First-principles data

Crystal & Space group & Case & Theory & Remark & Result & experiment \\
\hline
La2Au2CuPt3 & Cm & +1.2% biaxial strain in the (001) plane & r²SCAN & doubtful & electronic DOS in a window of about ±0.2 eV centered on the Fermi energy 0.295 states/eV per atom & - \\
Mn₂FeGaN & P4/mmm & - & LDA & - & electronic DOS in a window of about ±0.2 eV centered on the Fermi energy 1.056 states/eV per atom; spin polarisation of the electronic states near the Fermi level -10.58 %; largest on-site spin moment 2.177 μ_B & - \\
CoPtCu₂Al₄ & P4mm & - & PBEsol & - & electronic DOS in a window of about ±0.2 eV centered on the Fermi energy 0.291 states/eV per atom; spin polarisation of the electronic states near the Fermi level 8.46 %; largest on-site spin moment 0.463 μ_B; magneto-crystalline anisotropy energy per atom (positive values indicate an easy axis) -0.002 meV/atom; magneto-crystalline anisotropy energy (MAE) per volume (positive values favour an easy axis) -0.021 MJ/m³; orbital magnetic moment μ_L of the most magnetic species 0.017 μ_B & - \\
fluorite-type AuAl₂ & - & shear strain of +3% between the [001] and [110] directions & PBEsol & - & electronic DOS in a window of about ±0.2 eV centered on the Fermi energy 0.304 states/eV per atom; Fermi-surface average of v_F 10.71 10⁵ m/s; E_strained − E_unstrained 2.092 meV/atom; tangential stress 1.386 GPa & - \\
Ni₂PtAl₃ & P3m1 & biaxially strained by -0.5% in the (101̄0) plane & r²SCAN & - & electronic DOS in a window of about ±0.2 eV centered on the Fermi energy 0.459 states/eV per atom; E_strained − E_unstrained 0.539 meV/atom; mean in-plane stress (negative in compression) -1.310 GPa & - \\
rock salt ScSb & Fm3̄m & - & LDA & - & electronic DOS in a window of about ±0.2 eV centered on the Fermi energy 0.184 states/eV per atom; Fermi-surface average of v_F 7.029 10⁵ m/s; Hill shear modulus 40.70 GPa; E_VRH 104.0 GPa; elastic stiffness c11 186.2 GPa; elastic stiffness c12 24.17 GPa & - \\
A15 Cr₃Rh & - & biaxially strained by -1% in the (001) plane & PBEsol & - & electronic DOS in a window of about ±0.2 eV centered on the Fermi energy 1.560 states/eV per atom; E_strained − E_unstrained 3.988 meV/atom; mean in-plane stress (negative in compression) -5.459 GPa & - \\
NiAs-type BeTe & P63/mmc & at 10 GPa & WC & - & electronic DOS in a window of about ±0.2 eV centered on the Fermi energy 0.163 states/eV per atom; Fermi-surface average of v_F 6.250 10⁵ m/s & - \\
MoAg4 & I4/mmm & on the lattice of MoPt4 & TM & doubtful & electronic DOS in a window of about ±0.2 eV centered on the Fermi energy 0.412 states/eV per atom & - \\
La₃B₂C₂O₂ & C2/m & - & HSE06 & - & electronic DOS in a window of about ±0.2 eV centered on the Fermi energy 0.121 states/eV per atom & - \\
VW₂ & I4/mmm & - & LDA+SOC & - & electronic DOS in a window of about ±0.2 eV centered on the Fermi energy 0.460 states/eV per atom & - \\
VRhCoIr & Pmmm & - & BLYP & - & electronic DOS in a window of about ±0.2 eV centered on the Fermi energy 0.643 states/eV per atom; Fermi-surface average of v_F 4.168 10⁵ m/s & - \\
Zr3Ti2VNi2 & C2 & - & SG4 & - & electronic DOS in a window of about ±0.2 eV centered on the Fermi energy 1.254 states/eV per atom & - \\
FeB & P6̄m2 & - & r2SCAN+rVV10 & - & electronic DOS in a window of about ±0.2 eV centered on the Fermi energy 0.401 states/eV per atom; Fermi-surface average of v_F 3.957 10⁵ m/s & - \\
ZrV2C & Cmcm & -2.4% biaxial strain in the (010) plane & v2-sregTM & - & electronic DOS in a window of about ±0.2 eV centered on the Fermi energy 0.740 states/eV per atom & - \\
FeGe₂ & I4/mcm & +0.75% axial strain in the [001] direction & WC & - & electronic DOS in a window of about ±0.2 eV centered on the Fermi energy 0.490 states/eV per atom; spin polarisation of the electronic states near the Fermi level -13.96 %; largest on-site spin moment 1.295 μ_B & unstrained FeGe2 (tetragonal Al2Cu type, I4/mcm): ordered moment = 1.2 μB (for Fe) \\
Ti2WCo3AlGe2 & Pm & - & HSE06 & - & electronic DOS in a window of about ±0.2 eV centered on the Fermi energy 0.276 states/eV per atom; spin polarisation of the electronic states near the Fermi level 8.68 %; largest on-site spin moment 1.695 μ_B & - \\
rock salt CdSe & - & +1.5% axial strain in the [001] direction & OFR2 & - & electronic DOS in a window of about ±0.2 eV centered on the Fermi energy 0.251 states/eV per atom; Fermi-surface average of v_F 3.548 10⁵ m/s; E_strained − E_unstrained 1.208 meV/atom; applied uniaxial stress (σ > 0 for tension) 1.414 GPa & - \\
ZrV₂N & Cmmm & - & PBEsol & - & electronic DOS in a window of about ±0.2 eV centered on the Fermi energy 1.062 states/eV per atom; Fermi-surface average of v_F 2.111 10⁵ m/s & - \\
Hf₄AlC₂Se & P6̄m2 & - & optB88-vdW & - & electronic DOS in a window of about ±0.2 eV centered on the Fermi energy 0.199 states/eV per atom & - \\
MgAu₅Zn₂ & I4/mmm & - & HSE06 & - & electronic DOS in a window of about ±0.2 eV centered on the Fermi energy 0.210 states/eV per atom & - \\
Nb₂C & P3̄m1 & +2% (112̄0) biaxial strain, out-of-plane dimension fixed & HSE06 & - & electronic DOS in a window of about ±0.2 eV centered on the Fermi energy 0.221 states/eV per atom; Fermi-surface average of v_F 3.487 10⁵ m/s; E_strained − E_unstrained 18.80 meV/atom; mean in-plane stress (negative in compression) 10.47 GPa & - \\
TaNiGa & P-62m & +2% biaxial strain in the (0001) plane, other dimensions held & PBEsol & - & electronic DOS in a window of about ±0.2 eV centered on the Fermi energy 0.516 states/eV per atom; E_strained − E_unstrained 13.69 meV/atom; mean in-plane stress (negative in compression) 8.069 GPa & - \\
Hf₂Zr₂CN₃ & P3m1 & - & AM05 & - & electronic DOS in a window of about ±0.2 eV centered on the Fermi energy 0.261 states/eV per atom & - \\